Computed values

Q: What does DFT-r2SCAN give for Co substituting for Ni in Mo3Ni (space group Pm-3n) (1 in 8)?
A: The near-Fermi-level density of states (DOS, window half-width ≈ 0.4 eV) is 1.091 states/eV per atom.

Q: What does DFT-r2SCAN give for intermetallic Sc₅ZrRu₆ (space group Immm)?
A: The near-Fermi-level density of states (DOS, window half-width ≈ 0.4 eV) is 0.746 states/eV per atom.

Q: What does DFT-HSE06 give for germanium on the indium site (GeIn) (4-fold site) in indium sulfide (In₅S₈) (space group I4̄m2) (sublattice concentration 1/10)?
A: The near-Fermi-level density of states (DOS, window half-width ≈ 0.4 eV) is 0.544 states/eV per atom.

Task: estimate the DFT (LDA) result for iridium on the lead site (IrPb) in lead oxide (PbO₂) (space group Pnma) (sublattice concentration 1/8).
Answer: near-Fermi-level density of states (DOS, window half-width ≈ 0.4 eV) 0.109 states/eV per atom

Task: estimate the rVV10 result for titanium on the niobium site (TiNb) (site 2 of 2) in niobium selenide (NbSe₂) (space group P6₃/mmc) (8.33% Ti-doped).
Answer: near-Fermi-level density of states (DOS, window half-width ≈ 0.4 eV) 0.601 states/eV per atom, spin polarization ratio near the Fermi energy 2.21 %, total spin moment per cell 2.256 Bohr magnetons and maximum atom-resolved spin moment 0.512 Bohr magnetons

Q: What does vdW-DF3-opt1 give for tin on the aluminum site (SnAl) (12-fold site) in intermetallic IrCuAl₂ (space group Cmme) (sublattice concentration 1/24)?
A: The near-Fermi-level density of states (DOS, window half-width ≈ 0.4 eV) is 0.148 states/eV per atom.

Task: estimate the DFT-HSE06 result for antimony on the bismuth site (SbBi) in Sc₄BBi₂ (space group I4/mmm) (sublattice concentration 1/10).
Answer: near-Fermi-level density of states (DOS, window half-width ≈ 0.4 eV) 0.499 states/eV per atom

Q: What does DFT-r2SCAN give for silicon on the antimony site (SiSb) (next to 1 Au, 2 Pt and 1 Sb) in platinum gold antimonide (Pt₃AuSb₈) (space group R3̄) (sublattice concentration 1/16)?
A: The near-Fermi-level density of states (DOS, window half-width ≈ 0.4 eV) is 0.230 states/eV per atom.

Q: What does HISS give for a neutral nickel-on-copper antisite defect (NiCu) (next to 6 Cu and 6 Ni) in intermetallic Ni₂Cu₇ (space group P3̄1m) (27 atoms/cell)?
A: The near-Fermi-level density of states (DOS, window half-width ≈ 0.4 eV) is 0.301 states/eV per atom.

Experimentally, Fe3Ge (Pm-3m) has an ordered moment of 2.2 μB (for Fe, by magnetisation measurements).
Q: What does DFT (LDA) give for Fe3Ge (space group Fm-3m)?
A: The near-Fermi-level density of states (DOS, window half-width ≈ 0.4 eV) is 0.937 states/eV per atom, the spin polarization ratio near the Fermi energy is -0.65 % and the maximum atom-resolved spin moment is 2.534 Bohr magnetons.

Q: What does DFT-PBEsol give for yttrium on the lanthanum site (YLa) in intermetallic La₃Pd₂CuAl₃ (space group P31m) (sublattice concentration 1/9)?
A: The near-Fermi-level density of states (DOS, window half-width ≈ 0.4 eV) is 0.548 states/eV per atom.

Q: What does DFT (LDA) give for RuAl5 (space group I4/mcm)?
A: The near-Fermi-level density of states (DOS, window half-width ≈ 0.4 eV) is 0.456 states/eV per atom.